Simulation summary

When Al$_{3}$Zr$_{3}$C$_{5}$ in P6$_{3}$/mmc (uniaxial [1$\bar{1}$00] strain of -1.5%, laterally clamped) is calculated with PBE, the D(E) averaged from about 0.4 eV below to about 0.4 eV above E$_{F}$ is 0.094 states/eV per atom, the E(ε) − E(0) is 3.708 meV/atom and the uniaxial stress (+ tensile, − compressive) is -6.379 GPa. When Ni$_{2}$PtCo$_{3}$Fe$_{2}$ in Pmmm ((001)-plane biaxial strain: -3%, cell clamped out of plane) is calculated with CHGNet 0.3.0 (machine-learned potential), the E(ε) − E(0) is 17.44 meV/atom and the mean in-plane normal stress in the tension-positive convention is -9.144 GPa. Experiment gives unstrained NaAlSi (P4/nmm) a volume of 21.03 Å³/atom (diffraction). When NaAlSi in P4/nmm (-0.75% uniaxial strain along [001]) is calculated with PBEsol, the average volume per atom is 20.4 Å3/atom. When Ni$_{5}$CoIr$_{2}$Si$_{8}$ in Pm is calculated with GFN1-xTB (tight binding) (remark: doubtful: it relaxed to a cell whose proportions differ from the given one's by over 8%), the average volume per atom is 14.0 Å3/atom. We ran HSE06@PBE on Al$_{3}$P$_{2}$As in P3m1 ((10$\bar{1}$0)-plane biaxial strain: +2.25%, cell clamped out of plane) and found that its calculated energy band gap is 1.95 eV. We ran PBEsol on InNbS4 in R-3m (at 10 GPa) and found that its average volume per atom is 17.9 Å3/atom. As measured, BaTiO3 (perovskite, P4mm) has a band gap of 3.3 eV (approximate). When rhombohedral BaTiO3 in R3m is calculated with PBEsol+U (remark: doubtful), the calculated energy band gap is 2.17 eV. We ran PBEsol on Na2CaZrO4 in C2/m and found that its average volume per atom is 12.9 Å3/atom. We ran SevenNet-l3i5 (machine-learned potential) on ZnSn$_{3}$O$_{4}$ in Pm$\bar{3}$m and found that its compression modulus is 136 GPa. We ran PBEsol on Zn$_{2}$MgO$_{3}$ in Imm2 (remark: doubtful) and found that its hole conductivity effective mass (directional harmonic mean) is 0.660 mₑ. We ran PBE on Sn4GeSiO8 in P3m1 and found that its average volume per atom is 16.8 Å3/atom. When merenskyite (PdTe$_{2}$) (at a pressure of 4 GPa) is calculated with r²SCAN, the volumetric strain is -6.102 %. When SnGe2SiO8 in Pmmm is calculated with PBE, the static k value is 16.9. We ran PBEsol on monoclinic WNiO$_{4}$ (ferromagnetic (001) planes stacked antiferromagnetically) and found that its ρ is 8.151 g/cc and its average nearest-neighbor distance ⟨d$_{NN}$⟩ is 1.885 angstrom. We ran MEAM (force field) on NiCoFe$_{2}$ in P4/mmm ((001) plane strained biaxially by -2.25%) and found that its average volume per atom is 11.5 Å3/atom. We ran Stillinger-Weber (force field) on ordered Cd$_{0.5}$Zn$_{0.5}$S in R3m ((10$\bar{1}$0) plane strained biaxially by -0.5%) (remark: without LO-TO splitting) and found that its highest optical phonon frequency at Γ is 453 1/cm. When Al3B5C in Amm2 is calculated with PBE, the average volume per atom is 8.7 Å3/atom. We ran PBEsol on CuCdO$_{2}$ in P3m1 (uniaxial [0001] strain of +2.4%, laterally clamped) and found that its spin polarisation of the electronic states near the Fermi level is -33.91 % and its uniaxial stress (+ tensile, − compressive) is 4.487 GPa. When a free-standing 2D crystal of TaS$_{2}$ (+2% in-plane biaxial strain) is calculated with PBEsol (remark: without LO-TO splitting), the highest optical phonon frequency at Γ is 389 1/cm. We ran AM05 on H$_{2}$NbSbO$_{6}$ in R$\bar{3}$ (remark: doubtful: it includes the strain energy of another functional's geometry) and found that its E$_{form}$ is -1.44 eV/atom. We ran PBE on ordered Hf$_{0.75}$Zr$_{0.25}$O$_{2}$ in I$\bar{4}$2m and found that its cell length a is 5.087 angstrom, its c lattice constant is 10.48 angstrom, its ρ is 9.238 g/cc and its average nearest-neighbor distance ⟨d$_{NN}$⟩ is 2.064 angstrom. We ran HSE03 on GeSi2C3 in P63mc and found that its calculated energy band gap is 2.60 eV. When NbNaO$_{2}$ in P6$_{3}$/mmc is calculated with optB88-vdW (remark: doubtful: it includes the strain energy of another functional's geometry), the relative total energy (P3m1 phase taken as zero) is -575.3 meV/atom. When NbN in Fm$\bar{3}$m is calculated with PBE, the D(E) averaged from about 0.2 eV below to about 0.2 eV above E$_{F}$ is 0.498 states/eV per atom and the ⟨v$_{F}$⟩ is 8.178 10⁵ m/s. We ran HSE06 on a free-standing 2D crystal of WCu$_{2}$S$_{4}$ (uniaxial strain ε$_{yy}$ = +4%, y in-plane and ⊥ shortest lattice vector) and found that its calculated E$_{g}$ (direct) is 2.841 eV. We ran PBEsol on orthorhombic MgGeN2 in Pna21 (-1.5% uniaxial strain along [001]) and found that its longest Ge bond length in the first coordination shell is 1.874 angstrom and its average lateral strain is 0.356 %. We ran r2SCAN+rVV10 on SiGa in F$\bar{4}$3m (remark: doubtful: it includes the strain energy of another functional's geometry) and found that its E$_{form}$ is 0.34 eV/atom. We ran SevenNet-l3i5+D3(BJ) (machine-learned potential) on ordered In$_{0.5}$Ga$_{0.5}$N in P3m1 and found that its compression modulus is 146 GPa. We ran PBE on CuPt-ordered GaP$_{0.5}$As$_{0.5}$ and found that its average volume per atom is 22.6 Å3/atom. We ran PBE on ordered Si$_{0.5}$Ge$_{0.5}$ in P6$_{3}$/mmc and found that its E$_{form}$ is 0.35 eV/atom. When Ca3VSe4 in Pm-3m is calculated with RPBE+U, the average volume per atom is 26.1 Å3/atom. We ran MACE-MPA-0 (machine-learned potential) on BaSrHfZrO6 in P42/mmc and found that its relative energy E$_{rel}$ (reference: F$\bar{4}$3m ordering) is 0.743 meV/atom.